Simulation summary

We ran BEEF-vdW on an Al atom occupying a Zn lattice site in tetragonal La3 Sr1 Zn2 (space group P4/mmm, tetragonal) (site fraction 1/8) (remark: doubtful: it includes the strain energy of another functional's geometry) and found that its substitutional energy is -0.06 eV.

We ran GGA-PBEsol on monoclinic Al2 In3 N1 P4 (space group Cm, monoclinic) and found that its bulk modulus B is 84 GPa.

When tetragonal Ga5 Mn2 (space group P4/mbm, tetragonal) is calculated with r²SCAN+rVV10, the DOS within ~0.4 eV of E_F is 0.368 states/eV per atom, the spin polarisation near the Fermi level is 9.94 % and the largest local magnetic moment (spin contribution) is 2.940 μ_B. When it is measured, the ordered moment is 1.777 μB (for Mn, neutron diffraction).

When a (0001)-oriented trigonal Co2 Fe7 surface (space group P-3m1, trigonal) (film 21.8 angstroms in thickness) is calculated with DFT-LDA, the DOS within ~0.2 eV of E_F is 0.928 states/eV per atom, the spin polarisation near the Fermi level is -9.63 % and the largest local magnetic moment (spin contribution) is 2.784 μ_B.